GGA-PBEsol run on CsGaS2-mC16, neutral vacancy on the gallium sublattice (V_Ga), 32-atom supercell, referenced to the pure elements finished: ΔEf = 4.1 eV
GGA-PBE run on AgAlSSe (R3m), under +3% of biaxial strain in the (0001) plane (on the ordered crystal's own axes) finished: lattice constant a = 4.208 angstrom, c-axis length = 19.56 angstrom
rVV10 run on GeBiSbTe4 (R3m, No. 160) finished: ΔHf = -0.1 eV atom⁻¹
GGA-PBEsol run on RbNa3Li4O4 (Pm) finished: Debye characteristic temperature from elastic data = 403.8 K
PET-OMat-S (machine-learned potential) run on NiRu3Al4 (Im-3m, No. 229), platinum dopant on a nickel site (Pt_Ni), 1 of 4 replaced finished: substitution energy = -0.9 eV
PET-OMat-S (machine-learned potential) run on MnP-type NiSi finished: V/N = 12 Å^3/atom [observed: volume = 12.10 Å³/atom (diffraction)]
PBE+D3 run on ZnGeN2 (P3m1), neutral Zn-on-Ge antisite, 36-atom cell, from the pure elements (remark: doubtful: it includes the strain energy of another functional's geometry) finished: ΔEf = 0.2 eV
MACE-MPA-0 (machine-learned potential) run on CsKO (F-43m), (110) surface, 7.0 Å film finished: surface energy γ = 0.2 J m⁻²
GGA-PBE run on (10-10)-oriented δ-AuSn surface, 11.5 Å thick finished: electronic density of states near the Fermi level (within about 0.2 eV) = 0.524 states/eV per atom
r²SCAN+rVV10 run on (010)-oriented Hg2ZnTe3 surface (Imm2, No. 44), 6.9 Å thick finished: ionisation energy = 5.2 eV
MACE-MPA-0 (machine-learned potential) run on rock-salt TiC finished: ΔHf = -0.9 eV atom⁻¹ [observed: formation enthalpy = -184.1 kJ/mol (NaCl type, 298 K)]
GGA-PBEsol run on α-Mg3Sb2, neutral vacancy on the antimony sublattice (V_Sb), supercell size: 30 atoms, chemical potential limit: Sb-rich (remark: doubtful: it includes the strain energy of another functional's geometry) finished: ΔEf = 2.6 eV
GGA-PBE run on ferroelectric LiNbO3 (R3c, No. 161) finished: theoretical electronic band gap = 3.5 eV [observed: band gap = 4.0 eV (approximate value)]
RPBE run on Ge3Si3N8 (P-6), neutral N vacancy (next to 3 Ge), 28-atom cell, from the pure elements (remark: doubtful: it includes the strain energy of another functional's geometry) finished: ΔEf = 2.2 eV
PET-MAD-S 1.6+D3(BJ) (machine-learned potential) run on C (Fd-3m, No. 227), substitutional aluminum (Al_C), 1 of 54 replaced finished: substitution energy = 7.3 eV
GGA-PBEsol run on cubic BP finished: V/N = 12 Å^3/atom [observed: volume = 11.68 Å³/atom (diffraction)]
r²SCAN run on SnGe (Iba2, No. 45) finished: average distance d_avg from Ge to the 4 nearest atoms = 2.639 angstrom
GGA-PBE run on (100)-oriented PtPdSi2 surface (Pmn21, No. 31), 7.1 Å thick finished: surface energy γ = 1.4 J m⁻²
GGA-PBEsol run on Ni3RuAl4 (Im-3m, No. 229) finished: electronic density of states near the Fermi level (within about 0.4 eV) = 0.451 states/eV per atom, G_VRH = 79.07 GPa, Hill-averaged Young's modulus = 207.7 GPa, maximum phonon frequency at Γ (simulation cell) = 400.4 1/cm, enthalpy of mixing ΔH_mix from the Pm-3m end members RuAl and NiAl = -18.46 meV/atom, isotropic Poisson ratio (VRH) = 0.313
GGA-PBEsol run on LiAgTa2O6 (R32, No. 155) finished: V/N = 11 Å^3/atom
PET-MAD-S 1.6 (machine-learned potential) run on PtPdZn2 (Pmmm) (remark: without LO-TO splitting) finished: top zone-centre optical mode = 206 1/cm
PBE+D3(BJ) run on NbW2MoSe8 (P3m1), I substituting for Se (site 4 of 8), 1 in 24 finished: electronic density of states near the Fermi level (within about 0.4 eV) = 0.278 states/eV per atom
GGA-PBE run on GeSi5 (P-1, No. 2), neutral vacancy on the germanium sublattice (V_Ge), supercell of 24 atoms (remark: doubtful: the cell, or its vacuum, may be too small for this result) finished: mean radial shift ⟨Δr⟩ of the defect's first neighbours (negative if inward) = 0.160 angstrom, greatest distance moved by any host atom = 0.794 angstrom
r²SCAN+rVV10 run on HfPtSe2Te2 (P3m1, No. 156), neutral vacancy on the hafnium sublattice (V_Hf), 24-atom supercell, referenced to the pure elements (remark: doubtful: it includes the strain energy of another functional's geometry) finished: ΔEf = 5.1 eV
GGA-PBE run on Mg2Zn3CdO6 (Cm, No. 8) finished: V/N = 13 Å^3/atom
MACE-MPA-0 (machine-learned potential) run on Mg2ZnCd2O5 (Cm, No. 8) finished: V/N = 14 Å^3/atom
LDA run on HfPtS2Se2 (Pm), neutral Hf vacancy, 24-atom cell, from the pure elements (remark: doubtful: it includes the strain energy of another functional's geometry) finished: ΔEf = 7.6 eV
GGA-PBEsol run on Sn3Ge3P5N3 (P-6) finished: ρ = 4.672 g/cm^3, mean nearest-neighbour distance = 2.148 angstrom, lattice constant a = 9.671 angstrom, c-axis length = 3.383 angstrom, average distance d_avg from N to the 3 nearest atoms = 2.014 angstrom, average distance d_avg from P to the 3 nearest atoms = 2.434 angstrom
GGA-PBEsol run on (100)-oriented Al6P3Sb2As surface (C2, No. 5), 12.3 Å thick (remark: doubtful: it includes the strain energy of another functional's geometry) finished: surface energy γ = 0.7 J m⁻²
GGA-PBEsol run on Sn3GeSi2N8 (Pm, No. 6), neutral vacancy on the nitrogen sublattice (V_N) (site 1 of 8), 28-atom supercell, referenced to the pure elements (remark: doubtful) finished: ΔEf = 4.0 eV
GGA-PBE run on GeSi2C2Sn (P3m1, No. 156) finished: ΔHf = 0.4 eV atom⁻¹
optB88-vdW run on SnPtSe4 (C2/c, No. 15), sheet, layer count 2 finished: energy of cleavage = 0.4 J m⁻²